HSE06+D3(BJ) gives an isolated sheet of Sb2Se2Te (+2.25% in-plane biaxial strain) (remark: doubtful: the k-points may have missed a band edge, or a crossing of bands) a computed minimum direct band gap of 1.264 eV.

GW (G0W0 from PBEsol) predicts that 3R-MoSe2 in R3m has a computed minimum direct band gap of 1.981 eV. When MoSe2 (P63/mmc) is measured, the smallest direct gap is 1.47 eV (single crystal, optical absorption).

HSEsol predicts that Ag3BO3 in R-3c has a computed minimum direct band gap of 2.176 eV.

PBE predicts that Sb4Al2P3As3 in P3m1 (remark: doubtful: the gap is so narrow that the bands may be crossed or inverted) has a computed minimum direct band gap of 0.181 eV.

HSE06 gives Sn2CaSrO6 in Fm-3m a computed minimum direct band gap of 3.345 eV.

GW (G0W0 from PBEsol) gives Tl3SbS3 in R3m a computed minimum direct band gap of 1.715 eV.

HSEsol predicts that Ge15Si in Pm (-4.5% axial strain in the [010] direction) has a computed minimum direct band gap of 0.477 eV.

HSE06 predicts that PbCsBr2Cl in P4/mmm has a computed minimum direct band gap of 1.917 eV. Measurements on PbCsBr2Cl (alloy, Pnma) find a band gap of 2.59 eV.